First-principles data

We ran HSE06 on Co4NiTa (F-43m) and found that its electronic DOS in a window of about ±0.4 eV centered on the Fermi energy is 0.580 states/eV per atom, its spin polarisation of the electronic states near the Fermi level is -47.81 % and its largest local magnetic moment (spin contribution) is 2.098 Bohr magnetons.

We ran PBEsol on CdPb3Se2Te2 (R3m) and found that its ΔE_f is -0.42 eV atom⁻¹.

We ran PBEsol on Al2VTi5C4 (P3m1) and found that its electronic DOS in a window of about ±0.4 eV centered on the Fermi energy is 0.360 states/eV per atom, its G_VRH is 137.5 GPa, its E_VRH is 326.5 GPa, its elastic stiffness coefficient c11 is 371.7 GPa, its elastic stiffness coefficient c12 is 86.96 GPa and its elastic stiffness coefficient c13 is 83.28 GPa.

We ran optB86b-vdW on CrVB2 (Amm2) (at 2.5 GPa) and found that its volume per atom is 8.6 Å³/atom.

When copper thiophosphate (Cu3PS4) (I-42m) is calculated with HISS, the calculated min. direct gap is 2.795 eV.

We ran PBEsol on Cu4RhFe (Amm2) and found that its magnetization M is 0.53 μ_B/atom.

When AgBa2O2I (R-3m) is calculated with PBEsol (remark: without LO-TO splitting), the top zone-centre optical mode is 543 1/cm.

When AlGaLa2 (R3m) is calculated with rVV10+SOC, the calculated band gap E_g is 0.00 eV.

We ran WC+SOC on TiPd2 (I4/mmm) (+1% uniaxial strain along [100]) and found that its electronic DOS in a window of about ±0.2 eV centered on the Fermi energy is 0.680 states/eV per atom and its average Fermi velocity is 3.205 10⁵ m/s.

When ZrTiGe (P4/nmm) (using the TiVGe cell parameters) is calculated with r2SCAN, the calculated band gap E_g is 0.00 eV.

When GaRh3CaGe (P-6m2) is calculated with HSE06, the calculated band gap E_g is 0.00 eV.

We ran HSE12s on LaZn2Ge2 (C2/m) and found that its electronic DOS in a window of about ±0.2 eV centered on the Fermi energy is 0.318 states/eV per atom.

We ran MS-B86bl on Pb4S2SeTe (I-4m2) (at 1.5 GPa) and found that its calculated min. direct gap is 0.180 eV.

When Ga3AlP4 (P3m1) is calculated with HSE06, the unit-cell parameter a is 3.857 angstrom, the unit cell dimension c is 12.70 angstrom, the crystal density is 3.656 g/cm³, the mean nearest-neighbor separation is 2.365 angstrom, the shortest bond length from Ga to its first coordination sphere is 2.365 angstrom and the longest Ga bond length in the first coordination shell is 2.376 angstrom.

When AuGe2 (C2/c) is calculated with HSE06, the calculated band gap E_g is 0.00 eV.

When silver aluminum telluride (AgAlTe2) (R-3m) is calculated with PBEsol (remark: doubtful), the static ε_r is 13.0.

We ran HSE06 on Cd2Ge2AsP3 (C2) and found that its calculated band gap E_g is 1.35 eV.

In the lab, LaNbO4 (C2/c) shows a volume of 13.85 Å³/atom (diffraction). When lanthanum niobate (LaNbO4) (Cmc21) is calculated with B3LYP, the volume per atom is 14.1 Å³/atom.

When monoclinic nickel diphosphide is calculated with vdW-DF3-opt2 (remark: doubtful: it includes the strain energy of another functional's geometry), the energy relative to the pyrite phase is 46.57 meV/atom.

We ran PBEsol on BeCd2SeTe2 (P3m1) and found that its ΔE_f is -0.40 eV atom⁻¹.

We ran MACE-MPA-0+D3(BJ) (machine-learned potential) on Ga4SeS5 (Cm) and found that its G_VRH is 17.00 GPa, its E_VRH is 44.88 GPa, its highest zone-center phonon frequency of the computed cell is 363.6 1/cm, its ΔH_mix relative to Ga2S3 (Cmc21) and Ga2Se3 (Cmc21) is 6.666 meV/atom and its Poisson's ratio (Voigt–Reuss–Hill average) is 0.320.

In experiments on LaOBr (P4/nmm), the band gap is 5.35 eV (powder, diffuse reflectance). When lanthanum oxybromide (LaOBr) (P4/nmm) is calculated with HSE06, the calculated min. direct gap is 5.231 eV.

We ran PBEsol on Co2Rh2SrBaAs4 (C222) and found that its volume per atom is 19.1 Å³/atom.

When Ba2Mg3Zn (R-3m) is calculated with HSEsol (remark: without LO-TO splitting), the top zone-centre optical mode is 221 1/cm.